formula & space group & method & E$_{form}$ [eV atom⁻¹] & experiment \\
\hline
lutetium phosphate & P4/nbm & DFT (r2SCAN) & -3.1 & LuPO4 (I41/amd): formation enthalpy = -1956 kJ/mol (powder, 298.15 K, oxide-melt solution calorimetry) \\